DFT results

CrNb3V2 (P2/m); PBEsol; average volume per atom 14.9 A^3/atom
cubic calcium metasilicate perovskite (Pm-3m), +1% uniaxial strain along [001]; LDA; average volume per atom 8.9 A^3/atom [experimental value: unstrained CaSiO3 (P-1): volume = 12.18 Å³/atom (diffraction)]
ordered Hg0.25Zn0.75S (Cm), at 1.5 GPa; Stillinger-Weber (force field); average volume per atom 20.8 A^3/atom
ordered TlCd0.5Zn0.5F3 (P4/mmm), +2.4% biaxial strain in the (001) plane; optB88-vdW; average volume per atom 16.4 A^3/atom
Ba2SrV2O8 (R-3m); r2SCAN; average volume per atom 15.4 A^3/atom
defect stannite zinc indium selenide; PBEsol; average volume per atom 26.6 A^3/atom [experimental value: ZnIn2Se4 (I-4): volume = 26.60 Å³/atom (diffraction)]
anticotunnite lithium oxide, -1% uniaxial strain along [010]; r2SCAN; average volume per atom 7.5 A^3/atom [experimental value: unstrained Li2O (Fm-3m): volume = 8.19 Å³/atom (diffraction)]
MgPbSe2 (Pmn21); B3PW91; average volume per atom 27.6 A^3/atom